Simulation summary

* thallium gallium ditelluride [P-6m2]: PBE+D3(BJ) electronic density of states near the Fermi level (within about 0.2 eV) 0.104 states/eV per atom
* gold monofluoride [Fm-3m]: optB88-vdW cell volume per atom 15.9 A^3/atom
* TaRe2 [I4/mmm]: PBEsol calculated energy band gap 0.00 eV
* Si11C [Pm], -1% biaxial strain in the (001) plane: PBE cell volume per atom 18.2 A^3/atom
* spinel LiV2O4: LDA net spin moment 0.31 Bohr magnetons per atom
* Li2TaOsO6 [R3]: MACE-MPA-0 (machine-learned potential) incompressibility 122 GPa
* NbMo2CrN4 [P-3m1]: MACE-MPA-0 (machine-learned potential) softest optical mode frequency at q = 0 (negative if unstable) 114.7 1/cm
* hexagonal gadolinium sesquioxide [P-3m1], -1% (0001) biaxial strain: r2SCAN cell volume per atom 14.1 A^3/atom; vs lab value: unstrained Gd2O3 (Ia-3): volume 15.70 Å³/atom (diffraction)
* Ga4TeSeS2 [P3m1]: HSE06 calculated smallest valence-to-conduction band gap at the same k-point 0.842 eV
* RbBe2BO3F2 [R32]: HSE06@PBE calculated smallest valence-to-conduction band gap at the same k-point 7.907 eV; vs lab value: optical gap 7.75 eV (UV absorption edge)
* HfMoN2O2 [C2/m]: r2SCAN cell volume per atom 13.8 A^3/atom
* magnesium monoxide: r2SCAN+D3(BJ)-ATM mean high-frequency relative permittivity 2.988; vs lab value: electronic permittivity 2.95 (table mostly at 300 K)
* In4PAs2Sb [P3m1], P3m1 ordering, 30% unlike pairs: r2SCAN energy relative to the P3m1 ordering with 20% unlike pairs 0.174 meV/atom
* Zn8S2Se3Te3 [Pm]: PBEsol effective mass of electrons 0.12 m₀
* zirconium(IV) silicate [F-43m], -1.5% (110) biaxial strain, out-of-plane dimension fixed: PBEsol average nearest-neighbour interatomic distance 1.663 Å, distance from zirconium to the closest atom in its first coordination shell 1.919 Å, longest Zr–neighbour distance in the first coordination sphere 1.925 Å
* TiSi3O8 [C2/m], +2.25% biaxial strain in the (010) plane: PBE length of lattice vector a 8.834 Å, lattice parameter b 5.487 Å, cell length c 4.441 Å, density 4.013 g/cm³, average nearest-neighbour interatomic distance 1.794 Å, distance from titanium to the closest atom in its first coordination shell 1.914 Å
* ZrNbC2 [P-6m2]: PBE (remark: without LO-TO splitting) maximum zone-center phonon frequency (no LO-TO splitting) 638 1/cm
* KMnAl10O17 [R3m]: PBE+U length of lattice vector a 5.685 Å, cell length c 34.78 Å
* MnNiF4 [Cmmm]: PBEsol length of lattice vector a 6.673 Å, lattice parameter b 6.723 Å, cell length c 3.147 Å, density 4.461 g/cm³, average nearest-neighbour interatomic distance 2.017 Å, distance from nickel to the closest atom in its first coordination shell 1.997 Å
* AgZn [R-3m]: LDA (remark: doubtful) Fermi-surface average of v_F 11.90 10⁵ m/s
* GeAsSe, two-dimensional (2D) nanosheet: PBEsol valence band maximum below the vacuum level 5.69 eV
* W3Mo3B2P2 [Amm2], +2% biaxial strain in the (001) plane: PBEsol electronic density of states near the Fermi level (within about 0.2 eV) 0.549 states/eV per atom, strain energy 13.45 meV/atom, ⟨σ_∥⟩ (tension positive) 8.381 GPa
* ordered Sn0.375Si0.125Ge0.5 [P-43m], +0.8% (001) biaxial strain: r2SCAN electronic density of states near the Fermi level (within about 0.2 eV) 0.015 states/eV per atom
* alpha-LiGaO2 [R-3m]: MACE-MPA-0 (machine-learned potential) cell volume per atom 9.1 A^3/atom; vs lab value: LiGaO2 (Pna21): volume 10.75 Å³/atom (diffraction)